DFT results

As measured, SiC (R3m) has a volume of 10.33 Å³/atom (diffraction). At the vdW-DF-C09 level, hexagonal SiC (silicon carbide) in P6_3/mmc shows a volume of 8.6 Å³ per atom.
At the GGA-PBE level, monoclinic Ba2SrTi3O9 in Cm ((001) in-plane biaxial strain of +1%) shows a volume of 13.2 Å³ per atom.
As measured, unstrained CdO (Fm-3m) has a volume of 12.95 Å³/atom (diffraction). According to GGA-PBE, wurtzite cadmium(II) oxide ((11-20) in-plane biaxial strain of +2%) has a volume of 17.1 Å³ per atom.
At the SevenNet-l3i5 (machine-learned potential) level, orthorhombic HfVN2 in Pmma (Pmm2 configuration, 67% heteroatomic pairs) shows a volume of 10.5 Å³ per atom.